Computed values

With GGA-PBEsol, we obtain for SrCd [Pm-3m] a B_0 of 28 GPa. With GGA-PBEsol, we obtain for LaGa2 [P6/mmm] a basal-plane resistivity scaling figure of merit (ρ_0λ) of 15.49 10⁻¹⁶ Ω m² and a ρ_0 × λ (∥ c) of 20.91 10⁻¹⁶ Ω m². Calculations on AlB2-type TiB2 [P6/mmm] with GGA-PBEsol (remark: doubtful) yield a basal-plane resistivity due to electron-phonon scattering at 300 K of 6.018 μΩ-cm and a phonon-limited resistivity along the c axis at 300 K of 7.554 μΩ-cm. As measured, it has a resistivity of 6.4 μΩ cm (single crystal, 298 K) and a resistivity of 6.5 μΩ cm (single crystal, along c, 293 K). Calculations on TiNbMoAl [F-43m, No. 216] with GGA-PBEsol yield a VRH Poisson's ratio of 0.370, a longitudinal wave velocity of the polycrystalline aggregate of 5.961 km s⁻¹, an isotropic aggregate V_S of 2.709 km s⁻¹ and a Debye temperature derived from elastic moduli of 360.9 K. With r²SCAN, we obtain for HgTe [F-43m, No. 216] (at 2 GPa) an a-axis length of 6.481 Å, a mass density of 8.007 g/cm³, a ⟨d_NN⟩ of 2.806 Å, a shortest Hg nearest-neighbour distance of 2.806 Å, a maximum first-shell bond length around mercury of 2.806 Å and a volume change of -4.343 %. In the lab, HgTe (F-43m) at ambient pressure shows a density of 8.079 g/cm³ (single crystal, 290 K). In the lab, HgTe (sphalerite, F-43m) at ambient pressure shows a = 6.46 Å (298 K). With GGA-PBEsol, we obtain for simple cubic Bi [Pm-3m, No. 221] a calculated energy band gap of 0.0 eV. Experiment gives Bi (phase not stated) a band gap of 0.8 eV (monolayer, planar honeycomb bonded to SiC(0001), topologically nontrivial gap). With SevenNet-l3i5 (machine-learned potential), we obtain for InAuPdSn [P3m1] an E_f of -0.4 eV/atom. With PBE+D4, we obtain for diamond (C) (+1.6% uniaxial strain along [001]) a mean atomic volume of 6 Å3/atom. When unstrained C (Fd-3m) is measured, the volume is 5.67 Å³/atom (303 K, diffraction). Calculations on Ti2AlCu [P4mm, No. 99] with PET-OMat-S (machine-learned potential) yield an E_f of -0.2 eV/atom. Calculations on zinc-blende AlAs (at 1.5 GPa) with rVV10 yield a m_e* of 0.32 m0. Experimentally, AlAs (F-43m) at ambient pressure has an electron mass of 0.71 m_e (low temperature). With PET-OMAD-S (machine-learned potential), we obtain for zircon-type YAsO4 an elastic tensor component C44 of 60.76 GPa, a VRH Poisson's ratio of 0.313, a longitudinal wave velocity of the polycrystalline aggregate of 6.605 km s⁻¹, an isotropic aggregate V_S of 3.445 km s⁻¹ and a Debye temperature derived from elastic moduli of 485.6 K. Calculations on Zr2HfCN2 [I4/mmm, No. 139] with PET-OMAD-S (machine-learned potential) yield an elastic tensor component C44 of 114.8 GPa, a VRH Poisson's ratio of 0.242, a longitudinal wave velocity of the polycrystalline aggregate of 6.832 km s⁻¹, an isotropic aggregate V_S of 3.983 km s⁻¹ and a Debye temperature derived from elastic moduli of 575.5 K. Calculations on Ti2Ag [I4/mmm] with GGA-PBE yield a density of states within about 0.2 eV of the Fermi energy of 0.731 states/eV per atom, a ⟨v_F⟩ of 3.194 10⁵ m/s, a Drude plasma energy ħω_p averaged over directions of 3.855 eV, a Drude plasma frequency for light polarized in the basal plane of 3.557 eV, a free-carrier plasma energy in the c direction of 4.391 eV and a ρ × λ (directional average) of 13.81 10⁻¹⁶ Ω m². With GGA-PBEsol, we obtain for BN [F-43m, No. 216] (-1% uniaxial strain along [110]) a mean atomic volume of 6 Å3/atom. When unstrained BN (F-43m) is measured, the volume is 5.91 Å³/atom (diffraction). Calculations on AuAg2Cd [P-3m1, No. 164] with PET-MAD-S 1.6 (machine-learned potential) yield an E_f of 0.0 eV/atom. With MACE-MPA-0 (machine-learned potential), we obtain for Au2PdSn [P-6m2] an E_f of 0.0 eV/atom. Calculations on AuZn2 [Fm-3m, No. 225] with WC yield a density of states within about 0.2 eV of the Fermi energy of 0.359 states/eV per atom and a ⟨v_F⟩ of 11.42 10⁵ m/s. Calculations on TaNbN2 [P4/mmm] with r²SCAN yield a mean atomic volume of 11 Å3/atom. Calculations on cubic Laves phase CaIr2 (on the lattice of YIr2) with DFT-LDA yield a calculated energy band gap of 0.0 eV. Measurements on unstrained CaIr2 (Fd-3m) find a band gap of 0 eV (a metal, no gap). Calculations on chalcopyrite CdGeAs2 [I-42d, No. 122] with GGA-PBEsol yield an a-axis length of 5.951 Å, a unit-cell edge length c of 11.32 Å, a mass density of 5.547 g/cm³ and a ⟨d_NN⟩ of 2.494 Å. Experiment gives CdGeAs2 (I-42d) a = 5.943 Å and a density of 5.6 g/cm³ (chalcopyrite, pycnometric). With GGA-PBEsol, we obtain for delta-WC (+1.2% uniaxial strain along [0001]) a ρ_0 × λ (∥ c) of 25.93 10⁻¹⁶ Ω m², an elastic strain energy of 4.179 meV/atom and a stress along the uniaxial loading direction (positive for tension) of 10.71 GPa. Calculations on YGaN2 [P3m1] with HSE06@PBE yield a calculated minimum direct band gap of 2.241 eV. Calculations on zinc-blende GaAs with HSE06@PBE yield a calculated energy band gap of 1.2 eV. In the lab, it shows a band gap of 1.43 eV (zincblende). Calculations on HfNbCN [P3m1, No. 156] with GGA-PBEsol yield an a-axis length of 3.103 Å, a unit-cell edge length c of 5.388 Å, a mass density of 10.99 g/cm³ and a ⟨d_NN⟩ of 2.221 Å.